First-principles data

Calculations on stannite-type Cu2ZnSiTe4 ((110) biaxial strain, ε = +1.5%) with HSE06 hybrid DFT yield an a-axis lattice constant of 6.013 Å, a cell length c of 12.16 Å, a crystallographic density Dx of 5.524 g/cm^3, a mean distance to the closest neighbouring atom of 2.582 Å, a shortest Te–neighbor distance in the first coordination shell of 2.550 Å and a maximum distance from Te to its first-shell neighbors of 2.722 Å. Experiment gives unstrained Cu2ZnSiTe4 (stannite, I-42m) a density of 5.77 g/cm³ (300 K, X-ray). Experiment gives unstrained Cu2ZnSiTe4 (tetragonal, I-42m) a = 5.972 Å.

Calculations on lithium orthotantalate (Li3TaO4) in Pmn21, no. 31 with GGA-PBEsol yield an a-axis lattice constant of 6.562 Å, a lattice constant b of 5.654 Å, a cell length c of 4.798 Å, a crystallographic density Dx of 4.958 g/cm^3 and a mean distance to the closest neighbouring atom of 1.896 Å.

With GGA-PBEsol, we obtain for low quartz (silica) an a-axis lattice constant of 4.958 Å, a cell length c of 5.453 Å, a crystallographic density Dx of 2.578 g/cm^3, a mean distance to the closest neighbouring atom of 1.621 Å and a shortest Si nearest-neighbor distance of 1.621 Å. In experiments on it, a = 4.913 Å (low quartz (α-quartz)) and the density is 2.648 g/cm³ (quartz, single crystal, 298 K).

Calculations on Sn7S2Se2Te3 in R-3m, no. 166 with r2SCAN meta-GGA yield an a-axis lattice constant of 4.328 Å, a cell length c of 73.64 Å, a crystallographic density Dx of 5.989 g/cm^3, a mean distance to the closest neighbouring atom of 3.019 Å, a shortest S–neighbor distance in the first coordination shell of 2.941 Å and a maximum distance from S to its first-shell neighbors of 2.949 Å.

With r2SCAN meta-GGA, we obtain for SrIrGe3 in I4mm, no. 107 an a-axis lattice constant of 4.480 Å, a cell length c of 10.11 Å, a crystallographic density Dx of 8.148 g/cm^3, a mean distance to the closest neighbouring atom of 2.609 Å, a shortest Sr–neighbor distance in the first coordination shell of 3.290 Å and a maximum distance from Sr to its first-shell neighbors of 3.539 Å.

With r2SCAN meta-GGA, we obtain for Sc2TaC2 in C2/c, no. 15 ((001) biaxial strain, ε = -2%) an a-axis lattice constant of 5.474 Å, a lattice constant b of 9.578 Å, a cell length c of 5.633 Å, a crystallographic density Dx of 6.947 g/cm^3, a mean distance to the closest neighbouring atom of 2.166 Å and a shortest C–neighbor distance in the first coordination shell of 2.077 Å.

With HSE06 hybrid DFT, we obtain for tetragonal perovskite strontium hafnate (+1.5% uniaxial deformation along [110]) an a-axis lattice constant of 5.768 Å, a cell length c of 8.228 Å, a crystallographic density Dx of 7.622 g/cm^3, a mean distance to the closest neighbouring atom of 2.180 Å, a shortest Hf–neighbor distance in the first coordination shell of 2.057 Å and a maximum distance from Hf to its first-shell neighbors of 2.093 Å. In the lab, unstrained SrHfO3 (perovskite) shows a density of 7.74 g/cm³ (from unit-cell volume).

With HSE06+D3, we obtain for SnZrBr6 in C2/m, no. 12 an a-axis lattice constant of 6.985 Å, a lattice constant b of 11.95 Å, a cell length c of 6.917 Å, a crystallographic density Dx of 4.145 g/cm^3, a mean distance to the closest neighbouring atom of 2.664 Å and a β (conventional cell) of 106.9 deg.

Calculations on La2CdPtO6 in R-3, no. 148 with HSE06 hybrid DFT yield an a-axis lattice constant of 5.912 Å, a cell length c of 13.62 Å, a crystallographic density Dx of 8.235 g/cm^3, a mean distance to the closest neighbouring atom of 2.107 Å, a shortest La–neighbor distance in the first coordination shell of 2.359 Å and a maximum distance from La to its first-shell neighbors of 2.635 Å.

With HSE06+D3, we obtain for In2AlTeSe2 in Cm, no. 8 ((001) biaxial strain, ε = -2%) an a-axis lattice constant of 20.54 Å, a lattice constant b of 3.945 Å, a cell length c of 9.112 Å, a crystallographic density Dx of 5.052 g/cm^3, a mean distance to the closest neighbouring atom of 2.594 Å and a shortest In–neighbor distance in the first coordination shell of 2.599 Å.

With r2SCAN meta-GGA, we obtain for LaYAgAl in P4mm an a-axis lattice constant of 3.625 Å, a cell length c of 7.787 Å, a crystallographic density Dx of 5.885 g/cm^3 and a mean distance to the closest neighbouring atom of 3.134 Å.

With r2SCAN meta-GGA, we obtain for Sr3Cr2O8 in R-3m, no. 166 an a-axis lattice constant of 5.568 Å, a cell length c of 20.26 Å, a crystallographic density Dx of 4.532 g/cm^3 and a mean distance to the closest neighbouring atom of 1.885 Å. Measurements on it find a = 5.572, c = 20.172 Å (trigonal R-3m, 300 K, powder XRD).

With r2SCAN meta-GGA, we obtain for silicon carbide (SiC) in P-4m2, no. 115 ((001) biaxial strain, ε = -1%) an a-axis lattice constant of 2.897 Å, a cell length c of 9.942 Å, a crystallographic density Dx of 3.193 g/cm^3, a mean distance to the closest neighbouring atom of 1.792 Å, a shortest C–neighbor distance in the first coordination shell of 1.694 Å and a maximum distance from C to its first-shell neighbors of 1.858 Å. As measured, unstrained SiC (4-layer polytype, P63mc) has a density of 3.21 g/cm³ (ceramic, sintered, mixed 4H/6H, powder with 0.6 wt% O).

Calculations on Cu2ZnSiS2Se2 in Fmm2 (at 12 GPa) with HSE06 hybrid DFT yield an a-axis lattice constant of 7.240 Å, a lattice constant b of 7.418 Å, a cell length c of 10.43 Å, a crystallographic density Dx of 5.249 g/cm^3, a mean distance to the closest neighbouring atom of 2.177 Å and a shortest Zn–neighbor distance in the first coordination shell of 2.288 Å.

With r2SCAN meta-GGA, we obtain for Ca4Cu3Zn in Pmm2, no. 25 an a-axis lattice constant of 4.234 Å, a lattice constant b of 4.266 Å, a cell length c of 10.80 Å, a crystallographic density Dx of 3.545 g/cm^3 and a mean distance to the closest neighbouring atom of 2.749 Å.

With GGA-PBEsol, we obtain for MnRhCoGe in F-43m, no. 216 (-2% uniaxial deformation along [111]) an a-axis lattice constant of 5.832 Å, a crystallographic density Dx of 9.695 g/cm^3, a mean distance to the closest neighbouring atom of 2.473 Å, a shortest Ge–neighbor distance in the first coordination shell of 2.462 Å, a maximum distance from Ge to its first-shell neighbors of 2.546 Å and an average transverse strain of 0.574 %. Experimentally, MnRhCoGe (LiMgPdSn-type (Y-type) cubic Heusler, F-43m) has a = 5.89 Å (300 K, powder XRD).

With HSE06 hybrid DFT, we obtain for Ba2ZrGeO6 in I4/mmm, no. 139 an a-axis lattice constant of 5.703 Å, a cell length c of 8.066 Å, a crystallographic density Dx of 6.767 g/cm^3 and a mean distance to the closest neighbouring atom of 2.133 Å.

With r2SCAN meta-GGA, we obtain for TiPd6Bi in P4/mmm, no. 123 an a-axis lattice constant of 4.000 Å, a cell length c of 8.035 Å, a crystallographic density Dx of 11.57 g/cm^3 and a mean distance to the closest neighbouring atom of 2.752 Å.

Calculations on Ca3Ag4In2 in C2/m, no. 12 (-1.2% uniaxial deformation along [100]) with r2SCAN meta-GGA yield an a-axis lattice constant of 11.16 Å, a lattice constant b of 4.796 Å, a cell length c of 9.090 Å, a crystallographic density Dx of 5.878 g/cm^3, a mean distance to the closest neighbouring atom of 2.917 Å and a shortest Ca–neighbor distance in the first coordination shell of 3.132 Å.

Calculations on RhAuCd2In2 in P4/mmm with r2SCAN meta-GGA (remark: doubtful: the k-mesh, or the interpolation on it, may be too coarse) yield an a-axis lattice constant of 4.493 Å and a cell length c of 26.37 Å.

Calculations on Cs4Tl4Te4SeS in P-1, no. 2 ((001) biaxial strain, ε = -2.25%) with r2SCAN meta-GGA yield an a-axis lattice constant of 8.123 Å, a lattice constant b of 8.457 Å, a cell length c of 10.01 Å, a crystallographic density Dx of 5.526 g/cm^3, a mean distance to the closest neighbouring atom of 3.033 Å and a shortest S–neighbor distance in the first coordination shell of 2.629 Å.

Calculations on V5W4 in P-3m1 with r2SCAN meta-GGA yield an a-axis lattice constant of 4.334 Å, a cell length c of 7.957 Å, a crystallographic density Dx of 12.70 g/cm^3 and a mean distance to the closest neighbouring atom of 2.643 Å.

Calculations on BaAl2NbO6 in I-42m, no. 121 with r2SCAN meta-GGA yield an a-axis lattice constant of 5.246 Å, a cell length c of 7.680 Å, a crystallographic density Dx of 5.973 g/cm^3, a mean distance to the closest neighbouring atom of 2.017 Å, a shortest O–neighbor distance in the first coordination shell of 1.920 Å and a maximum distance from O to its first-shell neighbors of 2.092 Å.

With HSE06+D3, we obtain for GeH3BCl5NSi in P21/m (at 2 GPa) an a-axis lattice constant of 7.231 Å, a lattice constant b of 6.638 Å, a cell length c of 8.938 Å, a crystallographic density Dx of 2.369 g/cm^3, a mean distance to the closest neighbouring atom of 1.677 Å and a shortest Si–neighbor distance in the first coordination shell of 1.703 Å.

With GGA-PBEsol, we obtain for T′-La2CuO4 in I4/mmm an a-axis lattice constant of 3.959 Å, a cell length c of 12.51 Å, a crystallographic density Dx of 6.863 g/cm^3 and a mean distance to the closest neighbouring atom of 2.193 Å. In experiments on it, a = 3.81, c = 13.18 Å (tetragonal). In experiments on La2CuO4 (Cmce), the density is 7.03 g/cm³ (single crystal, annealed in N2).

Calculations on NbMoO5 in Amm2 (at 2 GPa) with r2SCAN meta-GGA yield an a-axis lattice constant of 3.785 Å, a lattice constant b of 3.841 Å, a cell length c of 12.87 Å, a crystallographic density Dx of 4.774 g/cm^3, a mean distance to the closest neighbouring atom of 1.893 Å and an average of the 6 shortest interatomic distances from the Nb site of 2.022 Å.

Calculations on Sr2Ti2Sb2OF2 in I4/mmm, no. 139 ((001) biaxial strain, ε = +2%) with r2SCAN meta-GGA yield an a-axis lattice constant of 4.188 Å, a cell length c of 20.62 Å, a crystallographic density Dx of 5.220 g/cm^3, a mean distance to the closest neighbouring atom of 2.450 Å, a shortest F–neighbor distance in the first coordination shell of 2.498 Å and a maximum distance from F to its first-shell neighbors of 2.498 Å. In experiments on unstrained Sr2Ti2Sb2OF2 (I4/mmm), a = 4.109 Å.

With r2SCAN meta-GGA, we obtain for ordered In0.6Ga0.4Sb in I-4m2, no. 119 an a-axis lattice constant of 4.517 Å, a cell length c of 32.00 Å, a crystallographic density Dx of 5.558 g/cm^3 and a mean distance to the closest neighbouring atom of 2.744 Å.

With r2SCAN meta-GGA, we obtain for In2Al5P3As4 in R3m, no. 160 an a-axis lattice constant of 4.035 Å, a cell length c of 69.39 Å, a crystallographic density Dx of 3.856 g/cm^3, a mean distance to the closest neighbouring atom of 2.446 Å, a shortest Al–neighbor distance in the first coordination shell of 2.356 Å and a maximum distance from Al to its first-shell neighbors of 2.467 Å.

With r2SCAN+D3(BJ), we obtain for C4H6I2N2Zn in Cmcm, no. 63 an a-axis lattice constant of 8.643 Å, a lattice constant b of 11.04 Å, a cell length c of 10.61 Å, a crystallographic density Dx of 2.633 g/cm^3, a mean distance to the closest neighbouring atom of 1.360 Å and a shortest I–neighbor distance in the first coordination shell of 2.542 Å. In experiments on C4H6I2N2Zn (Cmcm), a = 8.705, b = 11.391, c = 10.512 Å (220 K, diffraction, on the paper's own axes).

Calculations on Ti5Pt3 in P-4m2, no. 115 with r2SCAN meta-GGA yield an a-axis lattice constant of 4.966 Å, a cell length c of 5.067 Å, a crystallographic density Dx of 10.96 g/cm^3 and a mean distance to the closest neighbouring atom of 2.539 Å.

With r2SCAN meta-GGA, we obtain for Al2NP in R3m, no. 160 (at p = 4 GPa) an a-axis lattice constant of 3.418 Å, a cell length c of 17.22 Å, a crystallographic density Dx of 2.828 g/cm^3, a mean distance to the closest neighbouring atom of 2.008 Å, a shortest P–neighbor distance in the first coordination shell of 2.226 Å and a maximum distance from P to its first-shell neighbors of 2.313 Å.